First-principles data

According to DFT-HSE06, Ga4B3Sb7 (space group R3) has a volume of 23.6 Å³ per atom.
According to r²SCAN+D3(BJ), C3H9ClGe (space group P21/m) (under 4 GPa) has a volume of 8.5 Å³ per atom.
According to DFT-PBEsol, B2 CoGa (under 20 GPa) has a volume of 10.5 Å³ per atom. In the lab, CoGa (Pm-3m) at ambient pressure shows a volume of 11.98 Å³/atom (diffraction).
At the r²SCAN+D3(BJ) level, C3H5N9 (space group P-1) (+1% biaxial strain in the (001) plane) shows a volume of 9.7 Å³ per atom. In experiments on unstrained C3H5N9 (P-1), the volume is 9.92 Å³/atom (150 K, diffraction).
According to PET-OMat-S (machine-learned potential), Pd5CuCd4 (space group P4/mmm) has a volume of 16.7 Å³ per atom.
At the PET-MAD-S 1.6 (machine-learned potential) level, WGeO4 (space group Pnna) ((001) plane strained biaxially by -1%) shows a volume of 12.9 Å³ per atom.
At the r²SCAN+D3(BJ) level, Al2SeSCl2 (space group Pm) (uniaxial [010] strain of +1.2%) shows a volume of 24.5 Å³ per atom.
At the PET-MAD-S 1.6 (machine-learned potential) level, Zr3W3C5 (space group Cm) ((001) plane strained biaxially by -2%) shows a volume of 12.2 Å³ per atom.
According to r²SCAN+rVV10, Sn2H4O2SSe (space group Pc) has a volume of 16.1 Å³ per atom.
According to MACE-MPA-0+D3(BJ) (machine-learned potential), CrAs2 (space group Pnn2) (at 10 GPa) (remark: doubtful: it relaxed to a cell whose proportions differ from the given one's by over 8%) has a volume of 15.2 Å³ per atom.
According to SevenNet-0 (machine-learned potential), Sc6SnGeS4 (space group C2/m) has a volume of 19.7 Å³ per atom.
At the DFT-r2SCAN level, LiMgCoPb (space group F-43m) (remark: doubtful) shows a volume of 17.3 Å³ per atom.
At the DFT-PBEsol level, Ti3MoPd2 (space group P-3m1) (under 12 GPa) shows a volume of 14.3 Å³ per atom.
According to SevenNet-l3i5 (machine-learned potential), FeCu2 (space group P21/m) (remark: not the ground state) has a volume of 11.8 Å³ per atom.
At the DFT-HSE06 level, NbCu7 (space group Fm-3m) (remark: doubtful) shows a volume of 13.2 Å³ per atom.
At the rVV10 level, iron(III) bromide (space group R-3) (under 1 GPa) shows a volume of 25.9 Å³ per atom.